compound & symmetry & case & observed & theory & remark & result \\
\hline
ordered HgSe0.8S0.2 & R3m & S/Se site exchange, charge: 0 & - & r²SCAN+rVV10 & - & energy to exchange two nearby atoms -0.06 eV \\
MgGeAs2 & I-42d & (101) surface, ending in half a plane of As over Mg, from the bulk band edges & - & HSE06 & - & electron affinity 3.3 eV \\
(10-1)-oriented Ge(SO3)2 surface & P2_1/c & terminated by O over O and O & - & r²SCAN & - & outer atoms move out from slab middle (O) -0.74 Å \\
Ta0.222Mo0.778Si2 & P6_222 & substitutionally disordered alloy & - & r²SCAN & Its Ta was calculated without spin, though such an ion may have a moment. In our three tests the state with spin was the lower, so these values may be a wrong state's & mean nearest neighbour distances (Ta–Si) 2.64 Å; mean nearest neighbour distances (Mo–Si) 2.63 Å \\
(001)-oriented HfNiCuSi2 surface & I-4m2 & terminated by a half-occupied layer of NiCu over Si & - & r²SCAN & - & tensile surface stress averaged over directions 0.5 N/m \\
Ba3W2O9 & R-3c & point defect H_i & - & HSE06 & - & transition level above valence band (+1/-1) 3.95 eV; transition level below conduction band (+1/-1) 1.06 eV \\
heidornite (Na2Ca3B5O8(SO4)2(OH)2Cl) & - & point defect Vac_Ca, Wyckoff position 4e at (0, 0.39, 0.25) & - & DD-RSH-CAM & - & transition level above valence band (+2/+1) 1.40 eV; transition level below conduction band (+2/+1) 8.64 eV; transition level above valence band (+1/-1) 2.55 eV; transition level below conduction band (+1/-1) 7.49 eV; transition level above valence band (-1/-2) 3.16 eV; transition level below conduction band (-1/-2) 6.88 eV \\
(111)-oriented CsCl-type YbTl surface & - & terminated by a half-occupied layer of Tl over Yb & - & r²SCAN & - & tensile surface stress averaged over directions 1.0 N/m \\
KBiSe2 & R-3m & (0001) surface, ending in half a plane of K over Se & - & r²SCAN+rVV10 & - & outer atoms move out from slab middle (K) -0.37 Å \\
BaPd5 & P6/mmm & neutral Ba vacancy, Ba-rich & - & r²SCAN & - & unrelaxed formation energy 5.27 eV; change of net moment 0.0 μB \\
zinc-blende SiGe & F-43m & P on Ge's site next to interstitial H, an ordered alloy & - & HSE06 & - & binding energy (positive if they attract) (Fermi level at the valence band's top) -0.14 eV; binding energy (positive if they attract) (Fermi level at mid-gap) 0.85 eV; binding energy (positive if they attract) (Fermi level at the conduction band's bottom) 0.85 eV; binding energy (positive if they attract) (between neutral defects) 1.76 eV \\
barium zinc oxide & P3_121 & point defect Vac_O, under the most favorable growth conditions for the defect & - & r²SCAN with HSE06 band edges & further charges may be stable & formation energy with Fermi level in mid gap 0.90 eV \\
double perovskite Ca2FeMoO6 & - & - & volume = 11.52 Å³/atom (diffraction) & r²SCAN+U & - & volume 12 Å³ per atom \\
BaCdSb2 & I4/mmm & (105) surface, ending in half a plane of Sb over Cd & - & r²SCAN+rVV10 & - & surface energy 0.6 J/m² \\
BeCdSn2As4 & I-4 & (101) surface, ending in half a plane of Cd over As, from the bulk band edges & - & r²SCAN+rVV10 & - & ionization potential 4.8 eV \\
(001)-oriented ordered GeSe0.75S0.25 surface & P-1 & terminated by 2 Ge over SeS & - & r²SCAN+rVV10 & - & cleavage energy 32.3 meV/Å²; tensile surface stress averaged over directions 0.0 N/m \\
(10-10)-oriented alpha-IrSn4 surface & - & terminated by a half-occupied layer of Sn over Sn & - & r²SCAN & - & work function 4.3 eV \\
double perovskite strontium yttrium tantalate & - & - & - & r²SCAN & - & nearest neighbours (Ta–O) 1.99 Å; nearest neighbours (Y–O) 2.24 Å; nearest neighbours (Sr–O) 2.51 Å \\
CaTe2O5 & P2_1/c & point defect Vac_O, site 4e, (x, y, z) = (0.48, 0.61, 0.09), μ limit with the lowest defect E_form & - & r²SCAN with HSE06 band edges & further charges may be stable & formation energy with Fermi level in mid gap 1.21 eV \\
CuCo(PO4)2 & P21/m & (001) surface, ending in O over P, from the bulk band edges & - & HSE06 & The electron affinity lies outside the usual range, so it may be wrong & ionization potential 9.5 eV \\
NaTbP2S6 & P-1 & (101) surface, ending in 2 S over S & - & r²SCAN & 4f levels left out & calculated gap at face 2.79 eV \\
Ga2SbSe4 & P4/nnc & I on Se's site, in the growth that favours it most & - & r²SCAN+rVV10 with HSE06 band edges & - & formation energy with Fermi level at valence band top (charge +1) 0.23 eV; formation energy with Fermi level at valence band top (charge -1) 4.04 eV; formation energy with Fermi level at valence band top (charge -2) 5.56 eV; formation energy with Fermi level at valence band top (charge -3) 7.11 eV \\
(11-20)-oriented Al2WO6 surface & P-31m & terminated by 3 O over Al2W, from the bulk band edges & - & r²SCAN & - & ionization potential 8.1 eV \\
(101)-oriented germanium(II) sulfide surface & P4/nmm & terminated by S over Ge, from the bulk band edges & GeS (Pnma): electron affinity = 4.11 eV (photoemission ionisation energy minus band gap) & r²SCAN+rVV10 & - & electron affinity 4.1 eV \\
tricalcium borate & R-3c & point defect O_i & - & HSE06 & further charges may be stable & transition level above valence band (+1/0) 0.61 eV; transition level below conduction band (+1/0) 6.15 eV; transition level above valence band (0/-2) 2.91 eV; transition level below conduction band (0/-2) 3.84 eV \\
Ta0.233W0.767B & Cmcm & substitutionally disordered alloy & - & r²SCAN & - & volume 11 Å³ per atom \\
(101)-oriented Ti3C2N surface & Immm & terminated by TiC over TiN & - & r²SCAN & - & surface energy 2.5 J/m² \\
ordered Mg0.5Cd0.5Te & Pmc2_1 & point defect Te_Cd, under the most favorable growth conditions for the defect & - & r²SCAN+rVV10 with HSE06 band edges & - & formation energy with Fermi level at valence band top (charge +2) 0.69 eV; formation energy with Fermi level at valence band top (charge +1) 0.98 eV; formation energy with Fermi level at valence band top (charge 0) 1.58 eV; formation energy with Fermi level at valence band top (charge -1) 3.27 eV; formation energy with Fermi level at valence band top (charge -2) 4.75 eV \\
La3Ir0.375Nb0.625O7 & Cmcm & substitutionally disordered alloy & - & r²SCAN & - & formation energy -3.3 eV per atom \\
(100)-oriented ordered Ba2SiTe2.5Se1.5 surface & P1 & terminated by Se (out of TeSe) over Ba2SiTe2 and 2 Se, from the bulk band edges & - & r²SCAN+rVV10 & - & ionization potential 5.3 eV \\
CaGa2As2 & P63/mmc & Te on As's site & - & DD-RSH-CAM & - & transition level above valence band (+1/0) 0.48 eV; transition level below conduction band (+1/0) 0.01 eV \\
(001)-oriented ZnIn2SeS3 surface & P2/m & terminated by Se over S, from the bulk band edges & - & r²SCAN+rVV10 & - & ionization potential 6.6 eV \\